formula, space group, system, functional, remark, result, lab value
rhombohedral Pt6SnPb5, "R32, No. 155", -, DFT (PBEsol), -, volume per atom 21.6 Å3/atom, -
orthorhombic YSeF, "Pnma, No. 62", -, HSE06 hybrid DFT, -, volume per atom 22.0 Å3/atom, volume 21.28 Å³/atom (diffraction)
orthorhombic K2InGaH4, "Amm2, No. 38", -, r2SCAN meta-GGA, -, static relative permittivity 8.9, -
fergusonite LaNbO4, -, (001) in-plane biaxial strain of +2.4%, r2SCAN meta-GGA, without LO-TO splitting, highest phonon wavenumber at q = 0 (without LO–TO splitting) 809 cm⁻¹, "unstrained LaNbO4 (monoclinic fergusonite, C2/c): highest zone-centre phonon 803.4 cm⁻¹ (powder, 300 K, Raman spectroscopy)"
cubic NbRu2Al, "Fm-3m, No. 225", uniaxially strained by +1% along [111], r2SCAN meta-GGA, without LO-TO splitting, highest phonon wavenumber at q = 0 (without LO–TO splitting) 309 cm⁻¹, -
scheelite-type SrWO4, -, -, DFT (PBEsol), -, "lattice thermal conductivity at 300 K, averaged over x, y and z 2.396 W/m·K; lattice thermal conductivity perpendicular to the c axis at 300 K 2.472 W/m·K; lattice thermal conductivity in the c direction at 300 K 2.244 W/m·K; average κL at 300 K (isotopically pure) 2.404 W/m·K", "thermal conductivity 3 W/(m K) (single crystal, 298 K), thermal conductivity 3.133 W/(m K) (in the basal plane, 303.15 K, laser flash diffusivity with DSC specific heat), thermal conductivity 2.948 W/(m K) (along c, 303.15 K, laser flash diffusivity with DSC specific heat)"
trigonal CsLiCdS2, "P3m1, No. 156", -, DFT (PBEsol), -, effective mass of electrons 0.22 m_e, -
cubic Nb4Rh4SbAs3, "P-43m, No. 215", -, DFT (PBEsol), -, volume per atom 17.8 Å3/atom, -
hexagonal CdZnSSe, "P-6m2, No. 187", -, rev-vdW-DF2, -, volume per atom 20.2 Å3/atom, -
trigonal Ti2Ru, "P-3m1, No. 164", -, DFT (PBEsol), -, lowest optical-branch frequency at the BZ center (negative for an imaginary mode) 160.4 cm⁻¹, -
spinel CdIn2O4, -, -, M05, -, computed E_gap 3.59 eV, -
CuAl2-type Ta2Ni, -, (001) in-plane biaxial strain of +1.5%, DFT (PBEsol), -, lowest optical-branch frequency at the BZ center (negative for an imaginary mode) 72.80 cm⁻¹, -
rhombohedral Pb4MgS4Se, "R-3m, No. 166", -, HSE06 hybrid DFT, -, E_form -0.73 eV per atom, -
HfTiMo2, P4/mmm, -, DFT (PBEsol), -, ρλ figure of merit for basal-plane transport 4.254 10⁻¹⁶ Ω m²; ρ0λ along c 4.679 10⁻¹⁶ Ω m², -
tetragonal Ti2Pt, "I4/mmm, No. 139", -, rev-vdW-DF2, without LO-TO splitting, highest phonon wavenumber at q = 0 (without LO–TO splitting) 325 cm⁻¹, -
MgWRh2, P4/mmm, "+4.5% biaxial strain in the (100) plane, other dimensions held", HSE06 hybrid DFT, -, lowest optical-branch frequency at the BZ center (negative for an imaginary mode) 106.1 cm⁻¹, -
tetragonal CsNaO, "P4/nmm, No. 129", -, TPSS, -, volume per atom 24.0 Å3/atom, -
ZrAuGa, F-43m, -0.75% uniaxial strain along [001], r2SCAN meta-GGA, -, ρ 9.693 g/cc; average nearest-neighbor distance 2.711 Å; d_min(Au–first shell) 2.711 Å; longest Au–X distance (X = first-shell neighbor) 2.711 Å; average Poisson strain 0.277 %, -
ThCr2Si2-type SrRh2As2, -, uniaxially strained by +1.2% along [001], r2SCAN meta-GGA, -, lowest optical-branch frequency at the BZ center (negative for an imaginary mode) 92.28 cm⁻¹, -
hexagonal MgCu5, "P6/mmm, No. 191", -, DFT (PBEsol), without LO-TO splitting, highest phonon wavenumber at q = 0 (without LO–TO splitting) 330 cm⁻¹, -
Sc4InN2S, P-6m2, -, DFT (PBEsol), -, DOS within ~0.2 eV of EF 0.440 states/eV per atom; G_Hill 85.15 GPa; VRH-averaged elastic modulus E 208.0 GPa; second-order elastic constant C11 241.4 GPa; second-order elastic constant C12 72.10 GPa; second-order elastic constant C13 63.11 GPa, -
rhombohedral Cd6ZnS7, "R3m, No. 160", -, DFT (PBEsol), -, second-order elastic constant C13 45.14 GPa; second-order elastic constant C33 104.8 GPa; second-order elastic constant C44 16.17 GPa; ν_VRH 0.364; longitudinal wave speed cL in a polycrystal 4.284 km s⁻¹; S-wave velocity of the polycrystalline material 1.978 km s⁻¹, -
rhombohedral Te, "R-3, No. 148", P = 1.5 GPa, r2SCAN meta-GGA, -, lowest optical-branch frequency at the BZ center (negative for an imaginary mode) 66.14 cm⁻¹, -
orthorhombic La2NiSb, "Amm2, No. 38", constrained to the Sc2NiSb lattice, r2SCAN+rVV10, -, computed E_gap 0.00 eV, -